Y2Sc2GaN5 (Cm)
functional: PET-OMat-S (machine-learned potential)
atomic volume: 12.7 Å³/atom

6H-cadmium diiodide (P-3m1)
functional: PBE+D3(BJ)
atomic volume: 35.5 Å³/atom
expt.: CdI2 (P3m1): volume = 35.45 Å³/atom (diffraction)

Ge2As2Te5 (P-3m1), -1% biaxial strain in the (0001) plane
functional: rev-vdW-DF2
atomic volume: 27.4 Å³/atom

Ga2Pb (Fd-3m)
functional: PET-OMat-S (machine-learned potential)
atomic volume: 23.9 Å³/atom

TaNbVN3 (P-6), (0001) in-plane biaxial strain of -1.5%
functional: PET-MAD-S 1.6 (machine-learned potential)
atomic volume: 10.5 Å³/atom

wurtzite indium mononitride (P63mc)
functional: WC
atomic volume: 15.5 Å³/atom
expt.: volume = 15.39 Å³/atom (diffraction)

TiTaMoAl9 (Fmm2)
functional: RPBE
atomic volume: 15.8 Å³/atom

ZrGe3O8 (Pm)
functional: PBE
atomic volume: 15.1 Å³/atom

CdFe4O7 (C2/c)
functional: PBE+U
atomic volume: 14.4 Å³/atom

Ge3Sn (P3m1)
functional: PW91
atomic volume: 26.8 Å³/atom

ordered Hf0.5Zr0.5 (Cmmm), P = 3 GPa
functional: RPBE
atomic volume: 22.5 Å³/atom

NaLiTaNbO6 (R3), +0.5% axial strain in the [1-100] direction
functional: PET-MAD-S 1.6 (machine-learned potential)
atomic volume: 11.4 Å³/atom